Computed values

Within DFT-LDA, Ag2Se3 (space group Immm) is found to have a formation energy per atom of 0.12 eV/atom. tetragonal CaIr2In7 (space group I4/mmm) was studied in r2SCAN meta-GGA, where its formation energy per atom equals -0.35 eV/atom. trigonal ZrSn3S7Te (space group P3m1) was studied in SOGGA (remark: doubtful: it includes the strain energy of another functional's geometry), where its formation energy per atom equals -0.65 eV/atom. tetragonal Ag2CuAl2 (space group I4mm) was studied in HSE06 hybrid DFT, where its formation energy per atom equals -0.06 eV/atom. Within GGA-PBEsol, tetragonal YAg2Al2 (space group I4/mmm) is found to have a formation energy per atom of -0.33 eV/atom. trigonal Sr3Mg2Ag2Sb4 (space group P-3m1) was studied in BLYP (remark: doubtful: it includes the strain energy of another functional's geometry), where its formation energy per atom equals -0.84 eV/atom. ScAgP2Se6 (space group P-31c) was studied in r2SCAN-L (remark: doubtful: it includes the strain energy of another functional's geometry), where its formation energy per atom equals -0.58 eV/atom. Within GGA-PBEsol, monoclinic Mn2P2O7 (space group P2_1/c) is found to have a formation energy per atom of -2.04 eV/atom. trigonal NaAg2TlSe2 (space group P-3m1) was studied in HSE06 hybrid DFT, where its formation energy per atom equals -0.51 eV/atom. Within BLYP, Mn5C2 (space group C2/c) (remark: doubtful: it includes the strain energy of another functional's geometry) is found to have a formation energy per atom of -0.02 eV/atom. Within r2SCAN meta-GGA, orthorhombic LaSb2 (space group Cmmm) (remark: doubtful: it includes the strain energy of another functional's geometry) is found to have a formation energy per atom of -0.97 eV/atom. In experiments on LaSb2 (Cmce), the formation enthalpy is -276 kJ/mol (300 K, direct-reaction isoperibol calorimetry). Within optPBE-vdW, hexagonal Hf2CrN (space group P6_3/mmc) (remark: not the ground state; doubtful: it includes the strain energy of another functional's geometry) is found to have a formation energy per atom of -0.71 eV/atom. Within r2SCAN meta-GGA, orthorhombic ordered In0.6Al0.4As0.6Sb0.4 (space group Imm2) is found to have a formation energy per atom of -0.35 eV/atom. tetragonal TaMn2P2 (space group I4/mmm) was studied in GGA-PBEsol, where its formation energy per atom equals -0.58 eV/atom. Within HSE06 hybrid DFT, trigonal BaHfPd2Sb2 (space group P-3m1) (remark: doubtful: it includes the strain energy of another functional's geometry) is found to have a formation energy per atom of -1.05 eV/atom. Bi9Se4S2 (space group P-1) was studied in BEEF-vdW (remark: doubtful: it includes the strain energy of another functional's geometry), where its formation energy per atom equals -0.19 eV/atom. tetragonal ZrPdHg2 (space group P4/mmm) was studied in PET-OMat-S (machine-learned potential), where its formation energy per atom equals -0.13 eV/atom. hexagonal ZrCu2Pb (space group P6_3/mmc) was studied in OFR2, where its formation energy per atom equals -0.10 eV/atom. Within rMS-RPBEl, monoclinic CBr2OS (space group P2_1/c) (remark: doubtful: it includes the strain energy of another functional's geometry) is found to have a formation energy per atom of -0.18 eV/atom. Within r2SCAN meta-GGA, K2Cd (space group P6/mmm) is found to have a formation energy per atom of 0.11 eV/atom. Within HSE06 hybrid DFT, tetragonal AgCuZnSiS4 (space group I-4) is found to have a formation energy per atom of -0.62 eV/atom. AgScS2 (space group P3m1) was studied in r2SCAN meta-GGA, where its formation energy per atom equals -1.45 eV/atom. Within GGA-PBEsol, Co2FeSi (space group Fm-3m) is found to have a formation energy per atom of -0.40 eV/atom. When it is measured, the formation enthalpy is -154 kJ/mol (powder, 298 K, high-temperature direct synthesis calorimetry). trigonal Zr4SnS7Se3 (space group P3m1) was studied in rev-vdW-DF2, where its formation energy per atom equals -1.38 eV/atom.